| Formula | Space group | System | experiment | Theory | Remark | Result |
|---|---|---|---|---|---|---|
| ordered Sn<sub>0.25</sub>Ge<sub>0.75</sub>S | Pm | under biaxial strain of -1.2% in the (001) plane | - | r2SCAN+rVV10 | - | volume per atom 21.5 Å^3/atom |
| Mg6Rh2Pd | P-3m1 | - | - | hybrid DFT (HSE06) | - | DOS within ~0.2 eV of E<sub>F</sub> 0.196 states/eV per atom |
| ZnO (zinc oxide) | R3m | uniaxial [0001] strain of +3% | - | DFT (r2SCAN) | - | mean transverse strain ε<sub>trans</sub> -0.945 % |
| Rb<sub>2</sub>AsOF<sub>5</sub> | I4mm | under biaxial strain of -0.5% in the (110) plane | - | SevenNet-l3i5 (machine-learned potential) | - | energy difference ΔE with respect to the unstrained lattice 0.070 meV atom⁻¹; average in-plane normal stress (+ tensile, − compressive) -0.117 GPa |
| Ga3AlN4 | P-43m | +1.6% biaxial strain in the (001) plane | Ga3AlN4 (alloy, P63mc): band gap = 3.95 eV (film, 106 nm, 300 K, spectroscopic ellipsometry) | hybrid DFT (HSE06) | - | computed band gap 3.43 eV |
| ordered Si<sub>0.375</sub>Ge<sub>0.625</sub> | P-43m | - | - | TPSS | doubtful: it includes the strain energy of another functional's geometry | enthalpy of formation 0.04 eV per atom |
| CrB | Cmcm | +2.25% shear strain between [001] and [010] | - | hybrid DFT (HSE06) | - | DOS within ~0.2 eV of E<sub>F</sub> 0.411 states/eV per atom; mean Fermi velocity ⟨v<sub>F</sub>⟩ 4.960 10⁵ m/s; energy difference ΔE with respect to the unstrained lattice 3.222 meV atom⁻¹; shear stress τ 5.646 GPa |
| Fe4Al3Ge | Im-3m | - | - | RPA@PBEsol | doubtful: it includes the strain energy of another functional's geometry | alloy formation enthalpy from the Pm-3m parent compounds FeAl and FeGe -29.71 meV atom⁻¹ |
| SrHgSi (strontium mercury silicide) | P6<sub>3</sub>/mmc | - | - | DFT (r2SCAN) | - | enthalpy of formation -0.49 eV per atom |
| BaIr<sub>2</sub>O<sub>6</sub> (barium iridium oxide) | P-31m | - | - | DFT-LDA | - | DOS within ~0.4 eV of E<sub>F</sub> 0.618 states/eV per atom; Voigt–Reuss–Hill shear modulus 33.11 GPa; VRH Young's modulus 89.70 GPa; C<sub>11</sub> 218.5 GPa; C<sub>12</sub> 157.1 GPa; C<sub>13</sub> 62.45 GPa |
| Ga<sub>3</sub>BP<sub>4</sub> | P-4m2 | ε<sub>biax</sub> = +2.25% in the (001) plane, all other strains zero | - | DFT-LDA | without LO-TO splitting | top zone-centre optical mode 614 cm⁻¹ |
| Ca<sub>2</sub>MnO<sub>3</sub> (calcium manganese oxide) | Immm | - | - | hybrid DFT (HSE06) | - | volume per atom 12.7 Å^3/atom |